Simulation summary

hexagonal Mn3Ga / DFT (PBE) (remark: not the ground state) / volume 12.0 Å³/atom
BiSbSTe2 (space group No. 160) / DFT-LDA / volume 28.4 Å³/atom
Sr2TiSnO6 (space group No. 225) / DFT (PBEsol) / volume 12.6 Å³/atom
tetragonal magnesium difluoride / DFT (PBEsol) / volume 10.9 Å³/atom; vs experiment: volume = 10.88 Å³/atom (diffraction)
monoclinic GeAs (space group C2/m) / DFT-LDA / volume 22.4 Å³/atom
zirconium titanate (space group No. 11) / SevenNet-0 (machine-learned potential) / volume 19.4 Å³/atom
TiGe2O6 (space group C2) / CHGNet 0.3.0 (machine-learned potential) / volume 16.2 Å³/atom
Mg2HfZrO6 (space group No. 146) / DFT (PBE) / volume 11.8 Å³/atom